[DFT-r2SCAN] LaAgNb4O12 (P2): heat of formation = -2.84 eV per atom
[r2SCAN+rVV10] Au1 Cu1 Sr1 (P-6m2): heat of formation = -0.45 eV per atom
[DFT-PBE] Li5 N3 Ni3 (P-62m): heat of formation = -0.37 eV per atom
[r2SCAN+rVV10] Ge1 Lu2 Te4 (Fd-3m): heat of formation = -1.03 eV per atom
[r2SCAN+rVV10] Al1 Te1 Y1 (P-3m1): heat of formation = -0.85 eV per atom
[r2SCAN+rVV10] K2 Pd1 Te2 (Immm): heat of formation = -0.93 eV per atom
[DFT-r2SCAN] Ir1 Sb1 Th1 (Pnma): heat of formation = -0.99 eV per atom
[DFT-r2SCAN] Ag2 In1 Sr1 (Pmma): heat of formation = -0.33 eV per atom
[DFT-PBEsol] Ca1 H2 Pd1 (P4/mmm): heat of formation = -0.62 eV per atom
[DFT-r2SCAN] lead monoxide (P213): heat of formation = -1.17 eV per atom; vs measured: PbO (phase not stated): formation enthalpy = -52.46 kcal/mol (291 K)
[DFT-r2SCAN] Ag1 Ba1 Cl6 La1 (P-6): heat of formation = -2.36 eV per atom
[r2SCAN+rVV10] ordered NbO2I0.5Br0.5 (Pm): heat of formation = -2.30 eV per atom
[DFT-r2SCAN] Sb2O2(CO3) (Pc): heat of formation = -1.38 eV per atom
[DFT-r2SCAN] W9Al2Si (P-3c1): heat of formation = -0.08 eV per atom
[DFT-r2SCAN] Ba1 Ga1 O1 Sb1 (Pmn21): heat of formation = -1.66 eV per atom
[DFT-r2SCAN] Hf6Be15B8 (Fm-3m): heat of formation = -0.22 eV per atom
[DFT-r2SCAN] Ti2H3 (P42/mcm): heat of formation = -0.49 eV per atom; vs measured: TiH1.5 (alloy, Fm-3m): formation enthalpy = -98.39 kJ/mol (reaction calorimetry with H2 gas at 323 K)
[DFT-r2SCAN] Pb2 S4 Sb1 Tl1 (Cm): heat of formation = -0.52 eV per atom
[DFT-r2SCAN] Mo2 O6 Pb1 (P4/mmm): heat of formation = -1.94 eV per atom
[r2SCAN+rVV10] Tl3TaSe4 (I-43m): heat of formation = -0.68 eV per atom
[DFT-PBE] NiAs-type titanium monotelluride (P63/mmc): heat of formation = -0.61 eV per atom
[DFT-r2SCAN] Be2 Li2 Si1 Te5 (Imm2): heat of formation = -0.53 eV per atom
[r2SCAN+D4] Cl1 Dy1 S1 (Pmmn): heat of formation = -2.55 eV per atom
[DFT-r2SCAN] alpha-diplatinum silicide: heat of formation = -0.77 eV per atom; vs measured: formation enthalpy = -213 kJ/mol, or -0.737 eV/atom (298 K)